First-principles data

At the mBJ level, AgLaO2 in R-3m, no. 166 shows a calculated band gap of 3.5 eV. According to optB88-vdW, Y2CuGa in Fm-3m, no. 225 has a calculated band gap of 0.0 eV. At the GGA-PBEsol level, the Au7Ag2In2 (110) surface in C2/m, no. 12 (t_film = 6.2 Å) shows a calculated band gap of 0.0 eV. According to HSE, Hf4Fe4Ir2Rh2AlIn3 in Fmm2, no. 42 (remark: doubtful) has a calculated band gap of 0.6 eV. According to HISS+SOC, LiMgCl2Br in P21/m, no. 11 has a calculated band gap of 6.7 eV. According to HSE, the Cu2ZrF8 (101) surface in I422, no. 97 (t_film = 4.7 Å) (remark: doubtful: two programs disagree under PBEsol) has a calculated band gap of 4.6 eV. According to GGA-PBEsol, the CrAl (110) surface in Imma, no. 74 (t_film = 11.0 Å) (remark: doubtful) has a calculated band gap of 0.0 eV. At the HSE level, CaPdPtAu4 in I-4m2 shows a calculated band gap of 0.0 eV. According to HISS, the (110) surface of CsInBr3 in Fm-3m (12.1 Å film) has a calculated band gap of 1.7 eV. According to HSE06+D3, an isolated sheet of TiSnSe4 in P2/c, no. 13 (1-layer-thick film) has a calculated band gap of 1.0 eV. According to HSE, Co6BSn2 in Fm-3m, no. 225 has a calculated band gap of 0.0 eV. According to r²SCAN, Mg2Rh3Si in Cmmm, no. 65 has a calculated band gap of 0.0 eV. At the HSE level, the Zr2NiCu (010) surface in P21/m, no. 11 (t_film = 8.3 Å) shows a calculated band gap of 0.0 eV. According to SOGGA, Fe6ZrGe4 in R-3m, no. 166 (remark: not the ground state) has a calculated band gap of 0.0 eV. According to HSE, the (110) surface of Pd2AuZn in Fm-3m (4.4 Å film) has a calculated band gap of 0.0 eV. At the GW (G0W0@r2SCAN) level, the KLaS2 (11-20) surface in R-3m, no. 166 (t_film = 6.4 Å) shows a calculated band gap of 4.2 eV. As measured, KLaS2 (R-3m) has a band gap of 3.82 eV (doped, band edge in photoluminescence excitation). According to GGA-PBEsol, Rh8In in I4/mmm, no. 139 has a calculated band gap of 0.0 eV. According to HSE, the quaternary Heusler MnRhCoSn (110) surface in F-43m, no. 216 (t_film = 4.3 Å) has a calculated band gap of 0.0 eV. According to HSE, the (010) surface of Rb2Cd2OSe2 in C2/m (8.5 Å film) has a calculated band gap of 2.4 eV. According to r2SCAN+SOC, the CaMgAgGa (110) surface in F-43m, no. 216 (t_film = 12.2 Å) has a calculated band gap of 0.0 eV. According to HSEsol, the Li2ZrO3 (100) surface in Cmmm, no. 65 (t_film = 4.2 Å) has a calculated band gap of 5.7 eV. In experiments on bulk Li2ZrO3 (C2/c), the smallest direct gap is 5.5 eV (powder, UV-vis diffuse reflectance). At the HSE level, HfPdNi in I4mm shows a calculated band gap of 0.0 eV. According to r²SCAN, Ga2In2As3Sb in Cmm2, no. 35 has a calculated band gap of 0.0 eV. At the HSE level, the MgZn3Se3Te (11-20) surface in P3m1, no. 156 (t_film = 8.2 Å) shows a calculated band gap of 2.8 eV.